A (110) slab of L21 GaNi2Sc (6.3 Å thick film) was studied in HSE (remark: doubtful: it includes the strain energy of another functional's geometry), where its E_surf equals 1.47 J/m2. NbS3Se2Sn2Te (#8) was studied in HSE06+D3(BJ) (remark: doubtful: it includes the strain energy of another functional's geometry), where its formation energy from the elements equals -0.56 eV atom⁻¹. Within DFT-LDA, the neutral Vac_{In} defect (site 2 of 4) in As4GaIn7P4 (#25) (32-site supercell, all Δμ = 0 relative to the elemental phases) (remark: doubtful: it includes the strain energy of another functional's geometry) is found to have an energy of formation of 3.58 eV. Within DFT-LDA, S2Se4Sn2Zr (#12) (remark: doubtful: it includes the strain energy of another functional's geometry) is found to have a formation energy from the elements of -0.67 eV atom⁻¹. Within MS-PBEl, Co2CuSc4 (#166) (remark: doubtful: it includes the strain energy of another functional's geometry) is found to have a formation energy from the elements of -0.20 eV atom⁻¹. A (110) slab of ordered CoGa0.75Al0.25 (#123) (8.0 Å thick film) was studied in DFT-LDA, where its theoretical Eg equals 0.00 eV. The (100) surface of Cd5STe4 (Imm2) (4.5 Å film) was studied in WC, where its CBM depth below vacuum equals 3.30 eV. Sc6SiZn5 (#65) was studied in r²SCAN+D3(BJ), where its density of states N(E) averaged over approximately EF ± 0.4 eV equals 0.632 states/eV per atom. Within PBEsol+DMFT, Fe7Ni6Pt (#123) is found to have a largest paramagnetic-state d-shell local moment at long times of 2.252 μB and a largest instantaneous d-shell magnetic moment of 2.607 μB. A (010) slab of LaTe4Tl5 (#12) (9.2 Å thick film) was studied in GGA-PBEsol, where its valence band maximum below the vacuum level equals 4.32 eV. A (110) slab of CuSb2Sn (#122) (10.9 Å thick film) was studied in HSE, where its workfunction equals 4.75 eV. A (010) slab of K2Ni3Se4 (#70) (10.4 Å thick film) was studied in HSE, where its workfunction equals 4.20 eV. A (10-10) slab of Y2Zn3Zr (#164) (8.4 Å thick film) was studied in GGA-PBEsol, where its density of states N(E) averaged over approximately EF ± 0.2 eV equals 1.071 states/eV per atom. Within PBEsol+DMFT, a (100) film of YNiSiN (about 7 Å thick (on the ordered crystal's own axes), with Co for the outermost Ni) is found to have a largest paramagnetic-state d-shell local moment at long times of 0.301 μB, a largest instantaneous d-shell magnetic moment of 1.391 μB and a quasiparticle mass enhancement of 1.233. Within GGA-PBEsol, a (001) slab of cubic CaF6Zr (4.3 Å thick film) is found to have a valence band maximum below the vacuum level of 8.85 eV. Within SevenNet-0 (machine-learned potential), Ge substituting for Sb in Sr2Rh5Sb4 (Fmmm) (1 in 12) is found to have a substitution energy of -0.42 eV. A (11-20) slab of Cu7Pd2 (#162) (4.5 Å thick film) was studied in r²SCAN+SOC (remark: doubtful: it includes the strain energy of another functional's geometry), where its E_surf equals 1.71 J/m2. The neutral Vac_{Fe} defect in Cu3FeZr4 (#123) (32-atom supercell) was studied in TM (remark: doubtful: the cells may be in different spin or electronic states, so their differences needn't come from the stated change), where its density of states N(E) averaged over approximately EF ± 0.4 eV equals 0.994 states/eV per atom, its spin polarisation of the electronic states near the Fermi level equals -5.07 %, its total spin magnetic moment of the cell equals 2.821 μB and its max. atomic spin moment ms equals 1.384 μB. Within r²SCAN+rVV10, As substituting for Ag in AgAlS2 (P3m1) (1 in 9) is found to have a theoretical largest Eg near the Fermi energy of 1.116 eV and a theoretical electronic gap between occupied and empty levels of 0.368 eV. In the lab, undoped AgAlS2 (I-42d) shows a band gap of 3.13 eV (single crystal, room-temperature gap). A (11-20) slab of HKNaP (#156) (12.4 Å thick film) was studied in HISS (remark: doubtful: it includes the strain energy of another functional's geometry), where its E_surf equals 0.37 J/m2. Ge2SSe2Sn (#156) was studied in DFT-LDA, where its theoretical largest Eg near the Fermi energy equals 0.267 eV and its theoretical electronic gap between occupied and empty levels equals 0.267 eV. Within GGA-PBEsol, the (110) surface of Ge5Si (C2/m) (7.6 Å film, hydrogen-capped) is found to have a theoretical minimum vertical band gap of 1.777 eV. Within GGA-PBEsol, Ta substituting for Nb in TiNbWAl9 (Cm) (1 in 5) is found to have a substitution energy of 0.42 eV. Within GGA-PBEsol, the (001) surface of Mo3Pd2N (P4132) (8.5 Å film) is found to have an E_surf of 2.97 J/m2.